Calculated properties

We ran PBEsol on Rh2Ir2YCa [Imm2, No. 44] and found that its ΔH_f is -0.60 eV/atom.
We ran HSE06 on Al2AgCuCo4 [Cmmm, No. 65] and found that its average volume per atom is 13.4 Å3/atom.
When VSn3S7Te [P3m1, No. 156] (at the lattice parameters of Sn3ZrS7Te) is calculated with optB86b-vdW, the magnetic moment per atom is 0.10 μ_B/atom.
We ran HSE06 on tetragonal yttrium oxide fluoride (sheared by +3% between the [110] and [001] axes) and found that its calculated minimum direct energy gap is 6.883 eV. In experiments on unstrained YOF (R-3m), the band gap is 7.2 eV (powder).
We ran PBEsol on Hg4S3Se [I4/mmm, No. 139] and found that its average volume per atom is 20.9 Å3/atom.
We ran r²SCAN+SOC on AlPtSr2 [R3m, No. 160] (ε_[11-20] = +1%, uniaxial) and found that its calculated bandgap is 0.00 eV.
We ran r2SCAN on Bi2Au3KRb2 [R-3m, No. 166] and found that its Debye temperature (elastic) is 98.65 K.
When Al3InP3Sb [P3m1, No. 156] (at the lattice parameters of GaAl3P3Sb) is calculated with HSE06, the calculated minimum direct energy gap is 1.121 eV.
We ran rMS-RPBEl on CaMg2Pt2 [I4/mmm] (on the lattice of CaMg2Au2) and found that its density of states N(E) averaged over approximately E_F ± 0.2 eV is 0.369 states/eV per atom.
We ran HSE06 on BaZn3Al [I4mm] (remark: without LO-TO splitting) and found that its maximum zone-center phonon frequency (no LO-TO splitting) is 244 cm^-1.
When BaAl4Ge2Si [P4/mmm] is calculated with r2SCAN, the ρ(300 K) is 25.8 μΩ-cm.
When MgCd3Te4 [Amm2] is calculated with r2SCAN, the average volume per atom is 34.9 Å3/atom.